formula & space group & case & lab value & method & remark & result \\
\hline
Pt$_6$Co$_5$Fe & Cmmm & biaxial ε$_∥$ = +1.5%, (001) plane & - & MACE-MPA-0 (machine-learned potential) & - & average volume per atom 13.9 Å3/atom \\
Fe$_2$Se$_3$O$_9$ & P6$_3$/m & - & - & PBE+U & - & net magnetic moment μ 0.00 μB/atom \\
SiO2 & P6422 & -0.5% uniaxial strain along [11-20] & unstrained SiO2 (P6222): volume 13.23 Å³/atom (diffraction) & Tersoff (force field) & - & average volume per atom 14.3 Å3/atom \\
SnTlLiSb$_2$ & P$\bar{4}$m2 & - & - & WC & - & average volume per atom 34.1 Å3/atom \\
MnTiCaSrO$_6$ & Pmmm & biaxial ε$_∥$ = +1.5%, (001) plane & - & PBE+U & - & maximum local spin moment 3.157 μ_B \\
SnGe$_4$Pb & C2 & - & - & optB88-vdW & - & theoretical electronic band gap 0.00 eV \\
γ-CuI & - & - & highest zone-centre phonon 133 cm⁻¹ (single crystal, 80 K, Raman) & PBEsol & without LO-TO splitting & highest-frequency Γ mode without LO–TO splitting 145 cm⁻¹ \\
PtIrTi$_2$Si$_4$ & Pm & biaxial ε$_∥$ = -3%, (100) plane & - & LDA & - & theoretical electronic band gap 0.00 eV \\